Q: What does AM05 give for the cadmium magnesium zinc oxide CdMg2ZnO4 [Amm2] (-2.4% isotropic strain within the (001) plane)?
A: The calculated direct gap Eg,dir is 1.558 eV.

Q: What does GGA-PBEsol give for an isolated sheet of molybdenum selenide MoSe2 (biaxial in-plane strain ε = +2%)?
A: The electron affinity χ is 4.1 eV.

Task: estimate the PBEsol+U result for ilmenite-type SnMnO3 (under 2.5 GPa).
Answer: magnetic moment 0.0 Bohr magnetons per atom

Task: estimate the PET-OMat-S (machine-learned potential) result for ordered Mg0.2Zn0.8O [P3m1] (+1% [1-100] uniaxial strain).
Answer: average volume per atom 12 A^3/atom

Q: What does GGA-PBEsol give for the potassium tantalum niobium oxide K2TaNbO6 [Pmm2]?
A: The cell parameter a is 3.982 angstrom, the unit cell dimension b is 7.965 angstrom, the lattice parameter c is 4.015 angstrom, the ρ_calc is 5.843 g/cm^3 and the average nearest-neighbor distance is 2.119 angstrom.

Task: estimate the GGA-PBEsol result for the niobium molybdenum rhenium sulfide NbMo2ReS8 [P-6m2] (+1.6% isotropic strain within the (0001) plane).
Answer: density of states within about 0.4 eV of the Fermi energy 0.382 states/eV per atom, DOS spin polarization near EF 7.35 % and largest on-site spin moment 0.354 μ_B

Task: estimate the r²SCAN result for the Mn-Al compound Mn3Al [I4/mmm] (at the lattice parameters of Mn3Ga).
Answer: density of states within about 0.2 eV of the Fermi energy 0.616 states/eV per atom, average vF 3.203 10⁵ m/s, DOS spin polarization near EF -60.16 % and largest on-site spin moment 3.302 μ_B

Measurements on unstrained PtS2 (P-3m1) find a volume of 18.26 Å³/atom (diffraction).
Q: What does PBE+D3(BJ) give for the platinum sulfide PtS2 [P-3m1] (-0.5% [11-20] uniaxial strain)?
A: The average volume per atom is 17 A^3/atom.

Q: What does SevenNet-0 (machine-learned potential) give for the sodium rhenium molybdenum oxide Na2ReMoO6 [R-3] (+3.6% shear, axes [1-100] and [0001])?
A: The E(ε) − E(0) is 1.458 meV per atom and the shear stress is 1.201 GPa.

In the lab, SbO2 (Pna21) at ambient pressure shows a band gap of 3.26 eV (powder, UV-vis absorption at room temperature).
Q: What does GGA-PBEsol give for SbO2 [Fm-3m] (under 16 GPa)?
A: The calculated VBM–CBM gap is 0.0 eV.

Q: What does GGA-PBEsol give for Ga3AlN4 [Cm]?
A: The effective mass of electrons is 0.21 m0.

Experiment gives MnTe (NiAs type, P63/mmc) an ordered moment of 5 μB (for Mn).
Q: What does WC give for the manganese telluride MnTe [Cmcm]?
A: The density of states within about 0.4 eV of the Fermi energy is 0.656 states/eV per atom and the largest on-site spin moment is 3.535 μ_B.

Task: estimate the GGA-PBE result for AgAl3 [C2/m] (started as P-1).
Answer: calculated VBM–CBM gap 0.0 eV

Q: What does PET-OMAD-S (machine-learned potential) give for the gallium aluminum nitride Ga5AlN6 [P3m1] (+2.4% isotropic strain within the (0001) plane)?
A: The E(ε) − E(0) is 16.22 meV per atom and the avg. in-plane stress (+ = tension) is 9.155 GPa.

In the lab, KN3 (I4/mcm) shows a volume of 16.62 Å³/atom (diffraction).
Q: What does GGA-PBEsol give for the potassium nitride KN3 [P4/mmm]?
A: The average volume per atom is 17 A^3/atom.

Task: estimate the GGA-PBE result for the cobalt iridium silicide Co2IrSi6 [Immm].
Answer: ΔEf -0.5 eV atom⁻¹